According to r²SCAN+rVV10, Rb2CoVS4 (Fddd) (remark: the magnetic order is undecided) has a largest atomic moment of 1.92 μB, a magnetisation of 0.00 T and a lead of parallel spins over the best other order of -0.5 meV per magnetic atom.
At the r2SCAN level, Sc5As3P (Cmcm) shows a largest atomic moment of 0.17 μB, a magnetisation of 0.00 T, a size of the spin polarisation at Fermi level of 0.0 % and a lead of parallel spins over the best other order of -7 meV per magnetic atom.
According to r2SCAN, GaMn3As (P4/nmm) has a largest atomic moment of 3.99 μB, a magnetisation of 0.00 T, a size of the spin polarisation at Fermi level of 0.0 % and a lead of parallel spins over the best other order of -103.9 meV per magnetic atom.
At the PBEsol level, U3Na2F12 (P3) (remark: the magnetic order is undecided) shows a largest atomic moment of 2.22 μB, a magnetisation of 0.39 T, a size of the spin polarisation at Fermi level of 100 % and a lead of parallel spins over the best other order of 1 meV per magnetic atom.
According to r2SCAN, K3FeO4 (P21/m) has a largest atomic moment of 2.07 μB, a magnetisation of 0.00 T and a lead of parallel spins over the best other order of -1 meV per magnetic atom.
At the r²SCAN+U+rVV10 level, MnV2O4 (I41/amd) shows a largest atomic moment of 4.00 μB, a magnetisation of 0.15 T and a lead of parallel spins over the best other order of -29 meV per magnetic atom. When MnV2O4 (Fd-3m) is measured, the ordered moment is 4.2 μB (for Mn, roughly, at 5 K, by neutron diffraction, on a powder). When MnV2O4 (spinel, Fd-3m) is measured, the saturation moment per atom is 0.293 μB.
At the r2SCAN level, Cr2BaTe4 (C2/m) (remark: the magnetic order is undecided) shows a largest atomic moment of 3.22 μB, a magnetisation of 0.00 T and a lead of parallel spins over the best other order of -1 meV per magnetic atom.
At the r²SCAN+U+rVV10 level, V2CrI6 (C2/m) (remark: the magnetic order is undecided) shows a largest atomic moment of 3.79 μB, a magnetisation of 0.39 T and a lead of parallel spins over the best other order of 1 meV per magnetic atom.
At the PBEsol level, MnNb2O7 (C2/c) shows a largest atomic moment of 2.27 μB, a magnetisation of 0.00 T and a lead of parallel spins over the best other order of -24 meV per magnetic atom.
At the r2SCAN level, Ti3O4 (Cmcm) shows a largest atomic moment of 0.54 μB, a magnetisation of 0.00 T, a size of the spin polarisation at Fermi level of 0.0 % and a lead of parallel spins over the best other order of -6 meV per magnetic atom.
At the r2SCAN level, NiMnAs (Pnma) shows a largest atomic moment of 3.87 μB, a magnetisation of 1.10 T, a size of the spin polarisation at Fermi level of 46 % and a lead of parallel spins over the best other order of 48 meV per magnetic atom.
At the r2SCAN level, CrFe2CuS5 (P21/c) shows a largest atomic moment of 3.30 μB, a magnetisation of 0.00 T and a lead of parallel spins over the best other order of -239 meV per magnetic atom.
At the r²SCAN+rVV10 level, EuOHCl (P3m1) shows a largest atomic moment of 6.71 μB, a magnetisation of 1.18 T and a lead of parallel spins over the best other order of 3 meV per magnetic atom.
At the HSE06 level, VFeF6 (R-3) shows a largest atomic moment of 4.13 μB and a magnetisation of 0.32 T.
At the r2SCAN level, MnNaSi (P4/nmm) (remark: the magnetic order is undecided) shows a largest atomic moment of 3.32 μB, a magnetisation of 0.00 T, a size of the spin polarisation at Fermi level of 0.0 % and a lead of parallel spins over the best other order of -2 meV per magnetic atom.
According to r²SCAN+U, Na2NiFeO4 (P2/c) has a largest atomic moment of 3.96 μB, a magnetisation of 0.00 T and a lead of parallel spins over the best other order of -24 meV per magnetic atom.
At the r²SCAN+U+rVV10 level, CrO3 (P-1) shows a largest atomic moment of 0.79 μB, a magnetisation of 0.00 T and a lead of parallel spins over the best other order of -14 meV per magnetic atom.
At the r²SCAN+rVV10 level, NiI2 (P-3m1) shows a largest atomic moment of 1.40 μB, a magnetisation of 0.00 T and a lead of parallel spins over the best other order of -10 meV per magnetic atom. In experiments on NiI2 (R-3m), the ordered moment is 1.6 μB (for Ni, 4.2 K, neutron diffraction).
At the r2SCAN level, MnP (P4/nmm) shows a largest atomic moment of 3.32 μB, a magnetisation of 0.00 T, a size of the spin polarisation at Fermi level of 0.0 % and a lead of parallel spins over the best other order of -180 meV per magnetic atom. Measurements on MnP (Pnma) find an ordered moment of 1.3 μB (for Mn) and a saturation moment per atom of 0.6 μB (low-temperature saturation value).
According to r2SCAN, Ni2CrMoP4 (P-6m2) has a largest atomic moment of 1.24 μB, a magnetisation of 0.00 T, a size of the spin polarisation at Fermi level of 0.0 % and a lead of parallel spins over the best other order of -15 meV per magnetic atom.
According to r2SCAN, K3YIr2O9 (P63/mmc) has a largest atomic moment of 0.96 μB, a magnetisation of 0.00 T and a lead of parallel spins over the best other order of -196.9 meV per magnetic atom.
According to r²SCAN+U, Cs2MoF4 (P4/mmm) has a largest atomic moment of 2.04 μB, a magnetisation of 0.00 T and a lead of parallel spins over the best other order of -148 meV per magnetic atom.
At the PBEsol level, Cr2ZnTeSe3 (R-3m) shows a largest atomic moment of 2.87 μB, a magnetisation of 0.47 T, a size of the spin polarisation at Fermi level of 59 % and a lead of parallel spins over the best other order of 6 meV per magnetic atom.
According to r2SCAN, Fe8Sr3Ge2As6 (Cmm2) has a largest atomic moment of 2.88 μB, a magnetisation of 0.00 T, a size of the spin polarisation at Fermi level of 0.0 % and a lead of parallel spins over the best other order of -177.7 meV per magnetic atom.